Relaxed structures from a DFT study of interstitial K in MoTe2 (P63/mmc)

They can include metastable forms and reference structures, such as a clean host or a free molecule. Learned potentials proposed many of the starting structures, and made any amorphous part.

A periodic cell (KMo18Te36, net moment 3 μB), relaxed in DD-RSH-CAM:
55
Lattice="10.6266 0 0 5.3133 9.2029 0 0 0 14.1809" pbc="T T T"
Te 10.617 4.227 1.603
Te 8.961 7.088 1.593
Te 12.303 7.105 1.571
Te 1.906 1.109 1.708
Te 8.716 1.131 1.69
Te 7.106 4.111 1.734
Te 5.33 6.984 1.683
Te 5.321 0.985 1.783
Te 3.513 4.125 1.776
Mo 3.599 2.088 3.528
Mo 7.021 2.119 3.527
Mo 10.633 2.49 3.531
Mo 5.338 5.027 3.53
Mo 8.9 5.145 3.528
Mo 12.303 5.189 3.53
Mo 13.765 7.948 3.528
Mo 7.475 7.965 3.526
Mo 10.64 8.049 3.527
K 15.91 9.177 3.533
Te 5.322 0.984 5.271
Te 3.513 4.123 5.282
Te 7.108 4.108 5.323
Te 1.909 1.109 5.351
Te 8.712 1.131 5.366
Te 5.333 6.982 5.38
Te 10.617 4.228 5.457
Te 8.96 7.088 5.461
Te 12.304 7.104 5.485
Te 3.545 2.046 8.841
Te 7.079 2.046 8.842
Te 10.626 2.044 8.845
Te 5.312 5.107 8.841
Te 7.083 8.182 8.845
Te 14.171 8.184 8.847
Te 8.849 5.11 8.851
Te 12.4 5.111 8.85
Te 10.625 8.184 8.852
Mo 1.779 1.03 10.62
Mo 5.316 1.033 10.62
Mo 8.856 1.032 10.621
Mo 3.55 4.09 10.619
Mo 7.081 4.089 10.62
Mo 10.63 4.092 10.62
Mo 5.32 7.157 10.618
Mo 8.856 7.163 10.62
Mo 12.405 7.164 10.62
Te 3.545 2.047 12.399
Te 7.079 2.046 12.399
Te 10.627 2.044 12.395
Te 5.311 5.107 12.397
Te 8.85 5.109 12.388
Te 12.4 5.11 12.388
Te 7.083 8.181 12.394
Te 10.626 8.183 12.389
Te 14.173 8.181 12.392
